{"compound": "chromium monoarsenide (CrAs)", "space_group": "F-43m", "measured": "CrAs (Pnma): volume 15.57 Å³/atom (diffraction)", "method": "r2SCAN", "mean atomic volume [Å³ per atom]": 22}
{"compound": "cobalt distannide (CoSn2)", "space_group": "I4/mcm", "measured": "volume 18.42 Å³/atom (diffraction)", "method": "r2SCAN", "mean atomic volume [Å³ per atom]": 18}
{"compound": "zirconium cobalt silicide (Zr2CoSi2)", "space_group": "C2/m", "method": "r2SCAN+rVV10", "mean atomic volume [Å³ per atom]": 16}
{"compound": "barium iridium oxide (Ba3Ir2O7)", "space_group": "I4/mmm", "method": "r2SCAN", "mean atomic volume [Å³ per atom]": 14}
{"compound": "silver magnesium manganese oxide (Ag2MgMnO4)", "space_group": "P2/m", "method": "r2SCAN+U", "mean atomic volume [Å³ per atom]": 12}
{"compound": "Hf4B3C2", "space_group": "Cmcm", "method": "r2SCAN+rVV10", "mean atomic volume [Å³ per atom]": 12}
{"compound": "PtBi2", "space_group": "Pbca", "measured": "PtBi2 (Pa-3): volume 25.08 Å³/atom (diffraction)", "method": "r2SCAN", "mean atomic volume [Å³ per atom]": 26}
{"compound": "Ag13Ga2", "space_group": "P-1", "method": "r2SCAN+rVV10", "mean atomic volume [Å³ per atom]": 17}
{"compound": "ScZr3C3O", "space_group": "Amm2", "method": "r2SCAN", "mean atomic volume [Å³ per atom]": 13}
{"compound": "Hf5Si4C", "space_group": "P41212", "system": "no spin", "method": "r2SCAN", "mean atomic volume [Å³ per atom]": 17}
{"compound": "SrMg16Al12 intermetallic", "space_group": "I-43m", "method": "r2SCAN", "mean atomic volume [Å³ per atom]": 20}
{"compound": "bismuth iron gallium oxide (Bi2FeGaO6)", "space_group": "P1", "method": "r2SCAN+U", "mean atomic volume [Å³ per atom]": 13}
{"compound": "nickel gallium sulfide (Ni2GaS3)", "space_group": "Pnma", "method": "r2SCAN", "mean atomic volume [Å³ per atom]": 18}
{"compound": "K8Ag8Bi7InCl40", "space_group": "P-1", "method": "HSEsol", "mean atomic volume [Å³ per atom]": 31}
{"compound": "Ba3Cu2O5", "space_group": "Immm", "method": "r2SCAN", "mean atomic volume [Å³ per atom]": 16}
{"compound": "Ir16Si15As", "space_group": "Cm", "method": "r2SCAN", "mean atomic volume [Å³ per atom]": 14}
{"compound": "LaZnPb intermetallic", "space_group": "P6_3/mmc", "method": "r2SCAN", "mean atomic volume [Å³ per atom]": 27}
{"compound": "cobalt aluminum boride (Co3Al2B2)", "space_group": "Cmmm", "system": "NSP calculation", "method": "r2SCAN+rVV10", "mean atomic volume [Å³ per atom]": 10}
{"compound": "silver mercury iodide (Ag2HgI2)", "space_group": "C2/m", "method": "optB86b-vdW", "mean atomic volume [Å³ per atom]": 32}
{"compound": "SrLaGa3 intermetallic", "space_group": "Cmcm", "method": "r2SCAN+rVV10", "mean atomic volume [Å³ per atom]": 26}
{"compound": "LiAg23(PO4)8", "space_group": "I-4", "method": "r2SCANh", "mean atomic volume [Å³ per atom]": 13}
{"compound": "Ba2WO3F4", "space_group": "Cc", "measured": "volume 15.59 Å³/atom (diffraction)", "method": "r2SCAN", "mean atomic volume [Å³ per atom]": 16}
{"compound": "Mg2PbSnP4", "space_group": "I-4", "method": "r2SCAN", "mean atomic volume [Å³ per atom]": 26}
{"compound": "BaNi2Sn2", "space_group": "C2/m", "method": "r2SCAN+rVV10", "mean atomic volume [Å³ per atom]": 23}